First-principles data

| Compound | Symmetry | Case | Functional | Remark | Result | measured |
|---|---|---|---|---|---|---|
| vacancy-ordered double perovskite cesium hexabromopalladate(IV) | - | - | LDA | - | calculated band gap 0.37 eV | band gap 1.6 eV (indirect) |
| LaFe2P2 | #139 | biaxially strained by +1.6% in the (001) plane | MACE-MPA-0 (machine-learned potential) | - | energy relative to the unstrained cell 5.579 meV/atom; mean in-plane stress, positive in tension 3.598 GPa | - |
| Ta3W2Ru5 | #10 | at 12 GPa | PBE | - | longest distance from W to its first shell of neighbours 2.956 Å; change in volume -4.030 % | - |
| antimony triiodide | - | 2D form, ε_biax = -0.8% in plane | LDA | - | ionization potential 6.01 eV | - |
| CdZn2O3 | #119 | - | PBE | - | calculated smallest direct gap 0.184 eV | - |
| HfZrTa3NbC6 | #8 | uniaxial [001] strain of +1.5% | SevenNet-0 (machine-learned potential) | - | energy relative to the unstrained cell 2.497 meV/atom; uniaxial stress, positive in tension 4.558 GPa | - |
| LAO | #74 | - | r2SCAN+rVV10 | - | mean electron effective mass 0.63 electron masses | - |
| K2CaH2Br2 | P4/mmm | - | PBE+D3(BJ) | - | mean electron effective mass 0.83 electron masses | - |
| YAlBN3 | P3m1 | - | r2SCAN | - | hole mass (harmonic mean over directions) 1.104 m_e | - |
| NaLiTa2O6 | R32 | - | BLYP | - | calculated smallest direct gap 2.834 eV | - |
| Ca3Ag3PAs2 | #174 | biaxially strained by -1.2% in the (0001) plane | PBEsol | - | strain normal to the (0001) plane 0.905 % | - |
| MnMoN2 | P-6m2 | on the lattice of WMoN2 | MS2 | - | net magnetic moment 1.21 μB per atom | - |
| V4CN3 | #221 | uniaxial [001] strain of -3.6% | GFN1-xTB (tight binding) | - | volume 8.3 Å³ per atom | - |
| SnGeSi10 | Cm | +2.25% shear strain between [001] and [010] | PET-OMat-S (machine-learned potential) | - | energy relative to the unstrained cell 1.886 meV/atom; shear stress 1.241 GPa | - |
| TaWC2 | #166 | biaxially strained by -3% in the (10-10) plane | PBE | - | strain normal to the (10-10) plane 2.558 % | - |
| SnGeTe2 | - | sheet, +1% biaxial strain in its plane | GLLB-SC | doubtful | mean electron effective mass 0.14 electron masses | - |
| Cs6OCl4 | #167 | uniaxial [0001] strain of +1% | PBEsol | - | volume 37.5 Å³ per atom | unstrained Cs6OCl4 (R-3c): volume 38.18 Å³/atom (diffraction) |
| ScZnInO4 | #160 | biaxially strained by +2% in the (0001) plane | PBE | - | energy relative to the unstrained cell 8.770 meV/atom; mean in-plane stress, positive in tension 5.387 GPa | - |
| chalcopyrite LiInSe2 | I-42d | - | PBEsol | doubtful | lattice constant c 11.66 Å | a = 5.807, c = 11.81 Å (powder) |
| ScGe2SbTe5 | #156 | biaxially strained by +0.5% in the (10-10) plane | LDA | doubtful: the k-points may have missed a band edge, or a crossing of bands | calculated band gap 0.42 eV | - |
| MoSiC2 | P3m1 | +3% biaxial strain in the (10-10) plane | PET-MAD-S 1.6 (machine-learned potential) | without LO-TO splitting | highest zone-center phonon frequency 764 cm⁻¹ | - |
| Mg2CdZn3O6 | #156 | - | PBE | - | volume 10.5 Å³ per atom | - |
| Ti3SnO4 | #44 | - | GFN1-xTB (tight binding) | doubtful: it relaxed to a cell whose proportions differ from the given one's by over 8% | volume 9.6 Å³ per atom | - |
| W3MoO12 | #25 | (001)-plane biaxial strain: -2.4%, cell clamped out of plane | WC | - | calculated smallest direct gap 0.180 eV | - |
| Ba2TiRuO6 | #225 | initial structure: I4/m | PBE | - | formation energy -2.44 eV per atom | - |
| indium(I) iodide | - | 2D form | WC | - | mean electron effective mass 0.23 electron masses | - |
| Sc2In3GaN6 | #8 | biaxially strained by -2.4% in the (001) plane | PBEsol | - | volume 11.3 Å³ per atom | - |
| CrFePt2 | #123 | - | PET-OMat-S (machine-learned potential) | - | bulk modulus 165 GPa | - |
| Ti3Nb2N5 | R-3m | at 12 GPa | LDA | - | volume 9.3 Å³ per atom | - |
| L11 CoPt | #166 | (0001)-layered antiferromagnetic order | PBE | - | density of states within about 0.4 eV of the Fermi level 1.435 states/eV per atom; largest spin moment on one atom 1.787 μB | CoPt (CuAuI type, P4/mmm): ordered moment 1.6 μB (for Co, atomically ordered) |
| SnGeO4 | #65 | biaxially strained by -0.5% in the (001) plane | rigid-ion Morse (force field) | without LO-TO splitting | highest zone-center phonon frequency 929 cm⁻¹ | - |
| ScBi2AlO6 | #146 | (0001)-plane biaxial strain: +3%, cell clamped out of plane | PBE | - | mean electron effective mass 0.52 electron masses | - |